Simulation summary

According to DFT (PBEsol), orthorhombic PbHg₄S₅ in No. 44 has an electron band mass of 0.52 m_e.
At the PET-OMat-S (machine-learned potential) level, tetragonal MgScRh in No. 107 (remark: without LO-TO splitting) shows an ω_max(Γ) of 310 cm⁻¹.
At the DFT (PBEsol) level, V5Ru in Cmmm (+0.75% biaxial strain in the (100) plane) shows a V/N of 13.0 Å^3/atom.
According to hybrid DFT (HSE06), MgHfIrRh in F-43m has a N(E) within ~0.2 eV of EF of 0.081 states/eV per atom, an arithmetic mean of the Voigt and Reuss shear moduli of 92.45 GPa, a Young's modulus E in the Hill approximation of 238.3 GPa, an elastic constant C11 of 292.1 GPa, an elastic constant C12 of 136.0 GPa and an elastic constant C44 of 103.5 GPa.
According to PET-OMAD-S (machine-learned potential), rhombohedral ordered In₀.₂Ga₀.₈Sb in No. 160 (under an applied pressure of 4.5 GPa) has a lowest optical phonon frequency at Γ (imaginary shown as negative) of 21.12 cm⁻¹.
At the revPBE0+SOC level, monoclinic BeCuGaSe₃ in No. 8 (remark: without LO-TO splitting) shows an ω_max(Γ) of 515 cm⁻¹.
Experimentally, CuInSe2 (I-42d) at ambient pressure has a thermal conductivity of 0.086 W/(cm K) (273 K) and a thermal conductivity of 3.7 W/(m K) (298 K). Experimentally, CuInSe2 (chalcopyrite, I-42d) at ambient pressure has a thermal conductivity of 3.7 W/(m K) (300 K). At the PET-OMat-S (machine-learned potential) level, α-copper indium diselenide (under an applied pressure of 1 GPa) shows a directionally averaged lattice thermal conductivity κL at 300 K of 5.762 W m-1 K-1, a κph(300 K) perpendicular to the c axis of 5.693 W m-1 K-1, a c-axis lattice thermal conductivity at 300 K of 5.900 W m-1 K-1 and a κl,avg (300 K, no isotope scattering) of 5.796 W m-1 K-1.
According to DFT (r2SCAN), orthorhombic Ir₂Ni in No. 71 has a V/N of 13.1 Å^3/atom.
At the PET-OMat-S (machine-learned potential) level, monoclinic NaSbSe₃ in No. 12 (remark: without LO-TO splitting) shows an ω_max(Γ) of 258 cm⁻¹.
At the DFT (LDA) level, half-Heusler YNiSb (ε_biax = -3.6% in the (001) plane) shows a ΔE vs. the undeformed cell of 44.79 meV/atom and a mean in-plane normal stress in the tension-positive convention of -10.70 GPa.
According to AK13, tetragonal Li₂AlBSe₄ in No. 82 has a directionally averaged hole effective mass (harmonic mean) of 0.679 m_e.
According to DFT (PBEsol), tetragonal CsRbK₂OI₂ in No. 107 has an incompressibility of 13 GPa.
At the DFT (PBEsol) level, rhombohedral CsNaS in No. 166 shows a ρ_calc of 3.133 g/cm^3, an average nearest-neighbor distance of 2.920 Å, a unit-cell edge length a of 4.925 Å, a c lattice constant of 28.45 Å and an average distance from the Na site to its 4 nearest neighbors of 2.939 Å.
As measured, GaN (P63mc) has a volume of 11.52 Å³/atom (diffraction). According to optPBE-vdW, zinc-blende gallium nitride has a V/N of 11.8 Å^3/atom.
At the DFT (PBEsol) level, trigonal Cd₂Mg₂STe₃ in No. 156 shows a θD from elastic constants of 179.6 K.
At the DFT (PBEsol) level, Mg2CoSn in P63/mmc (+2% uniaxial strain along [11-20], other dimensions held) shows a lowest optical phonon frequency at Γ (imaginary shown as negative) of 78.42 cm⁻¹.